First-principles data

Within PET-OMat-S (machine-learned potential), Cr4Sn [I4/m] is found to have a volume per atom of 13.2 Å³ per atom.
Ti$_{3}$S$_{4}$Te$_{2}$ [C2/m] was studied in rVV10, where its volume per atom equals 23.6 Å³ per atom.
Within PBEsol, Y$_{2}$CoCrO$_{6}$ [R$\bar{3}$] is found to have a volume per atom of 10.3 Å³ per atom.
Cd2Zn5Se7 [R3m] was studied in r²SCAN, where its volume per atom equals 24.4 Å³ per atom.
Pt$_{3}$Ni$_{2}$Al [Cmmm] was studied in SevenNet-0 (machine-learned potential), where its volume per atom equals 13.8 Å³ per atom.
CuGeF$_{4}$ [C2/c] (at 9 GPa) was studied in MACE-MPA-0 (machine-learned potential), where its volume per atom equals 12.0 Å³ per atom.
MgCd$_{2}$SnO$_{4}$ [Imm2] (at 10 GPa) was studied in r²SCAN, where its volume per atom equals 13.2 Å³ per atom.
Within rVV10, C$_{18}$H$_{12}$N$_{2}$S$_{2}$ [C2] is found to have a volume per atom of 10.7 Å³ per atom. In the lab, it shows a volume of 11.02 Å³/atom (100 K, diffraction).
Ru$_{2}$RhNi$_{2}$Al$_{5}$ [R$\bar{3}$m] was studied in SevenNet-l3i5 (machine-learned potential), where its volume per atom equals 13.0 Å³ per atom.
Within SevenNet-0 (machine-learned potential), Mg$_{2}$Ta$_{2}$O$_{7}$ [C2/m] is found to have a volume per atom of 14.0 Å³ per atom.
GaAlBSb$_{3}$ [Cm] was studied in r²SCAN, where its volume per atom equals 25.2 Å³ per atom.
AlBN$_{2}$ [P2$_{1}$/m] was studied in r2SCAN+D3(BJ), where its volume per atom equals 11.0 Å³ per atom.
PtAg$_{3}$Cu$_{4}$ [Pmm2] was studied in EAM (force field), where its volume per atom equals 14.3 Å³ per atom.
AgSO$_{3}$ [P2$_{1}$/m] was studied in SevenNet-0 (machine-learned potential) (remark: doubtful: it relaxed to a cell whose proportions differ from the given one's by over 8%), where its volume per atom equals 13.4 Å³ per atom.
Zr$_{2}$AgNiCu$_{2}$In$_{2}$ [P$\bar{4}$m2] was studied in PET-OMat-S (machine-learned potential), where its volume per atom equals 17.2 Å³ per atom.
ordered Cd$_{0.75}$Zn$_{0.25}$Te [R3m] was studied in Stillinger-Weber (force field), where its volume per atom equals 32.4 Å³ per atom.